Calculated properties

ordered HfGe0.5Si1.5(100) surface (C2, monoclinic), 4.4 Å film by DFT-PBE (remark: doubtful: it includes the strain energy of another functional's geometry) -> specific surface energy 1.45 J/m2
Sn6Cu5Au (P-3m1, trigonal) by PET-MAD-S 1.6 (machine-learned potential) -> second-order elastic constant C44 37.90 GPa
MoPtNi (Imm2), (100) surface, 6.7 Å film by DFT-PBEsol -> specific surface energy 2.93 J/m2
ordered Sn0.5Ge0.5O2(010) surface (Cmmm, orthorhombic), 6.6 Å film by DFT-PBE -> specific surface energy 0.78 J/m2
ferroelectric orthorhombic ZrO2 by DFT-PBEsol -> a-axis lattice constant 5.258 Å, lattice parameter b 5.054 Å, unit-cell edge length c 5.074 Å, density ρ 6.070 g/cm3, mean nearest-neighbour (NN) spacing 2.068 Å, separation of the closest pair of atoms 2.037 Å [experiment: a = 5.26, b = 5.068, c = 5.077 Å (diffraction, on the paper's own axes); ZrO2 (baddeleyite, P21/c): density 5.85 g/cm³]
beta-AlNi, neutral Al-on-Ni antisite defect, 32-atom cell, Ni-rich by DFT-PBEsol -> E_form 3.21 eV
Li2Pt3 (C2/m, monoclinic) by DFT (LDA) (remark: doubtful) -> electronic density of states near the Fermi level (within about 0.4 eV) 0.451 states/eV per atom
Mg5PbTeSSe4 (Cm, monoclinic) by PET-OMat-S+D3(BJ) (machine-learned potential) -> mean atomic volume 28.2 Å^3/atom
BaPbZr2O6 (Pmm2), Sr substituting for Ba, 1 in 4 by DFT (LDA) -> calculated width of the largest electronic gap close to EF 3.272 eV, calculated highest occupied to lowest unoccupied eigenvalue gap 3.272 eV
MoTiN2(11-20) surface (P-6m2, hexagonal), 8.6 Å film by r2SCAN+rVV10 (remark: doubtful: it includes the strain energy of another functional's geometry) -> specific surface energy 3.16 J/m2
Ga2BaAs2(010) surface (P21/c, monoclinic), 9.9 Å film by DFT-PBEsol -> specific surface energy 0.83 J/m2
ordered Ge0.25Si0.75 (P2/m, monoclinic) by DFT-PBE -> mean Ge–neighbor distance (4 nearest neighbors) 2.426 Å
SnNaS2(11-20) surface (R-3m, rhombohedral), 5.8 Å film by DFT-PBE (remark: doubtful: it includes the strain energy of another functional's geometry) -> specific surface energy 0.36 J/m2
Bi2MnTe4 (R-3m, rhombohedral), 2D form, 2 layers by LDA (VWN) -> maximum local spin moment 4.236 μB
GeLu2TiO6 (R3, rhombohedral) by RPBE (remark: doubtful) -> conduction-band effective mass 2.03 m₀
TiS2 (P63/mmc), sheet, 1 layer by rVV10 -> EA 6.09 eV
4H-SnS2 (P63mc), sheet, 2 layers by DFT (LDA) -> EA 5.56 eV [experiment: SnS2 (P-3m1): electron affinity 4.16 eV (single crystal, 300 K, slight surface contamination, possible band bending, XPS and IPES)]
Ti2Hf(100) surface (C2/m, monoclinic), 4.8 Å film by BLYP (remark: doubtful: it includes the strain energy of another functional's geometry) -> specific surface energy 1.35 J/m2
ordered Hf0.5Ti0.5O2 (I41/a, tetragonal) by DFT-PBEsol -> relative permittivity εr (electronic contribution, averaged over directions) 5.860, directionally averaged long-wavelength refractive index 2.421, signed birefringence (nε − nω) -0.193 [experiment: Hf0.5Ti0.5O2 (orthorhombic, Pbcn): refractive index 2.2 (film, at 550 nm, annealed, XPS Hf:Ti 0.38:0.62)]
GaCuSe2 (P-4m2, tetragonal) by DFT-PBEsol -> a-axis lattice constant 3.922 Å, unit-cell edge length c 5.586 Å
HgKSb(11-20) surface (P63/mmc, hexagonal), 7.2 Å film by revPBE+D3(BJ) -> EA 3.42 eV
SnGeSiN4 (P21/m, monoclinic) by r2SCAN+D3(BJ) -> calculated Eg 2.31 eV
ordered W0.5Mo0.5N (P63/mmc, hexagonal) by PET-OMat-S (machine-learned potential) -> second-order elastic constant C44 208.1 GPa
A15 Mo3Ge (Pm-3n, cubic), Ga at the Ge position, 12.5% Ga by DFT (r2SCAN) -> a-axis lattice constant 4.940 Å, mean dopant–neighbour distance over the 12 closest atoms 2.763 Å, lattice volume change on a per-atom basis -0.020 %
V3GeN (Cmcm) by DFT (r2SCAN) -> electronic density of states near the Fermi level (within about 0.2 eV) 0.701 states/eV per atom
ordered GaAs0.5Sb0.5(11-20) surface (P3m1, trigonal), 8.4 Å film by DFT-PBE -> specific surface energy 0.36 J/m2
galena (PbS) (Fm-3m, cubic), Cl at the S position, 1 in 16 by DFT-PBE -> a-axis lattice constant 6.023 Å, mean dopant–neighbour distance over the 6 closest atoms 3.136 Å, lattice volume change on a per-atom basis 0.850 %
SnF4 (I4/mmm), sheet, 2 layers by PBE+D3(BJ) -> IP 10.65 eV
1T-SnSe2 (P-3m1), sheet, 2 layers by PBE+D3(BJ) -> hole eff. mass (directional harmonic avg.) 0.329 m₀
HfGe3Se6S2, 2D form by PET-OMAD-S (machine-learned potential) (remark: doubtful: the cell and its end members may not have kept one structure) -> mixing energy relative to isostructural Ge2Se3S and Hf2Se3S sheets 77.44 meV per atom
In2Mg(010) surface (C2/m, monoclinic), 8.7 Å film by r2SCAN+D3(BJ) (remark: doubtful: it includes the strain energy of another functional's geometry) -> specific surface energy 0.77 J/m2
CsLiTeO4 (I-4), (100) surface, 6.0 Å film by DFT-PBE -> mean nearest-neighbour (NN) spacing 1.988 Å, vertical distance between the film's topmost and bottommost nuclei 4.570 Å, separation of the closest pair of atoms 1.826 Å